## Pb<sub>2</sub>SbCl (space group P3m1, no. 156)
WC results
hole eff. mass (directional harmonic avg.): 1.089 m₀

## Sr4RhMnO8 (space group P4/mmm)
r2SCAN results
maximum spin magnetic moment on a single atom: 2.980 μ_B

## rutile titanium(IV) oxide (space group P4<sub>2</sub>/mnm, no. 136), +1.2% (110) biaxial strain
PBE results
atomic volume: 10.9 Å3/atom
lab value: unstrained TiO2 (P42/mnm): volume 10.41 Å³/atom (diffraction)

## wurtzite SiGe (space group P6<sub>3</sub>mc, no. 186), +1.2% (0001) biaxial strain
GFN1-xTB (tight binding) results
ΔE vs. the undeformed cell: 3.293 meV/atom
⟨σ<sub>∥</sub>⟩ (tension positive): 1.863 GPa